formula  space group  system  functional  remark  result  lab value
Co2Ni2Cu3  Imm2  -  HSE06  doubtful: it includes the strain energy of another functional's geometry  ΔHf 0.0 eV atom⁻¹  -
Ti2P  Pnma  -  PET-OMat-S (machine-learned potential)  without LO-TO splitting  maximum zone-center phonon frequency (no LO-TO splitting) 440 cm-1  -
CuO2  Cmcm  -  LDA  -  mean atomic volume 9 Å³ per atom  CuO2 (Fmmm): volume 18.93 Å³/atom (diffraction)
CaSe2Y  R-3m  -  PBEsol  -  R(589 nm) 7.208 %; refractive index n (λ = 589 nm) 1.525; k (589 nm) 0.445; refractive index n (λ = 193 nm) 2.138; k (193 nm) 2.026  -
Nb2Co3Cu  R-3m  -1% biaxial strain in the (10-10) plane  revTPSS  -  calculated E_gap 0.0 eV  -
AlCsS2  R-3m  -  LAK  -  electron band mass 0.47 mₑ  -
Hf2N5NbTi2  R-3m  +2.4% (0001) biaxial strain, out-of-plane dimension fixed  r2SCAN  -  DOS within ~0.2 eV of EF 0.370 states/eV per atom; total energy per atom referenced to zero strain 23.19 meV per atom; mean in-plane normal stress in the tension-positive convention 13.79 GPa  -
BeCd5Se6  P3m1  -  PBEsol  -  mh* (harmonic average over directions) 0.220 mₑ  -
Mo2ReSSe5  Cm  at 8 GPa  r²SCAN+D3(BJ)  -  DOS within ~0.2 eV of EF 0.395 states/eV per atom  -
BH5Hg  C2/c  -  HSE06  doubtful: two programs disagree under PBEsol  calculated E_gap 1.5 eV  -
beta-SSn  Cmcm  (010) biaxial strain, ε = +2%  HSE06  doubtful  electron band mass 0.23 mₑ  unstrained SSn (Pnma): electron mass 0.45 m_e (density-of-states, approximate)
MnTe3  P2_1/m  -  HSE06  -  DOS within ~0.2 eV of EF 0.369 states/eV per atom; spin polarisation in the vicinity of the Fermi level 48.63 %; maximum atom-resolved spin moment 3.825 Bohr magnetons  -